crystal, symmetry, case, functional, calculated band gap [eV], experiment
RbPBr6, C2/m, -1.5% biaxial strain in the (001) plane, HSE06, 1.57, -
intermetallic Ba2CoIn, "R3m, No. 160", -, PBEsol+SOC, 0.00, -
ordered In0.5Ga0.5As, "Cm, No. 8", "biaxially strained by +1.5% in the (001) plane, cell otherwise fixed", HSE06, 0.49, "In0.5Ga0.5As (alloy, F-43m): band gap 0.72 eV (polycrystal, 300 K, direct, n = 5e16 to 2.5e18 cm-3, photoconductivity)"
magnesium mercury telluride (MgHg6Te7), "R3m, No. 160", +1.6% uniaxial strain parallel to [0001], r²SCAN-L, 0.00, -
magnesium hafnium carbide (MgHf2C), "P63/mmc, No. 194", at the lattice parameters of MgTi2C, HSE06, 0.00, -
intermetallic Mg3Pt2Ag, "P4/mmm, No. 123", -, BEEF-vdW, 0.00, -
barium hafnium sulfide (Ba2HfS4), "I4/mmm, No. 139", (001)-plane biaxial strain: -1.5%, GLLB-SC, 1.94, -
15R-ZnS, -, +1.2% uniaxial strain parallel to [11-20], HSE12s, 3.56, "unstrained ZnS (sphalerite, F-43m): band gap 3.54 eV (298 K)"
Ti2Al2CN, "Imm2, No. 44", -, r²SCAN+SOC, 0.00, -
Li3BrICl, "Cc, No. 9", -, HSE06, 5.48, -
TaNbCo2Ge2, P-4m2, -, DD-r²SCANH, 1.60, -
BP, "P-6m2, No. 187", -3% uniaxial strain parallel to [1-100], LMBJ, 0.97, unstrained BP (F-43m): band gap 2.0 eV (300 K)
zirconium vanadium chromium germanide (Zr4V3CrGe4), "C2/m, No. 12", -, HSE06, 0.00, -
chalcostibite CuSbS2, "Pnma, No. 62", at 8 GPa, sX-LDA, 1.45, CuSbS2 (Pnma) at ambient pressure: band gap 1.5 eV
PbGeSi, "C2/m, No. 12", -, PBEsol, 0.00, -
Sc2ZrPd3, P4/mmm, -, vdW-DF-C09, 0.00, -
HfZrS4, P-3m1, +0.75% biaxial strain in the (0001) plane, rev-vdW-DF2, 0.85, -
Ba3Sc4O9, R-3, -, HSE06, 5.09, -
fcc Pt, -, -, LAK, 0.00, "band gap 0 eV (a metal, no gap)"
Mg4Cd2TeSe5, "P1, No. 1", -, PBEsol+D3, 1.56, -
ordered Si0.3Ge0.7, "R3m, No. 160", (0001)-plane biaxial strain: -1%, PBEsol, 0.22, -
Ga2GeSe, I-42d, -, HSE06, 1.20, -
Ba3Mg3AsN2H3, "R3, No. 146", -, TM, 1.37, -
potassium lithium arsenide (K2LiAs), "R3m, No. 160", -, HSE06, 0.80, -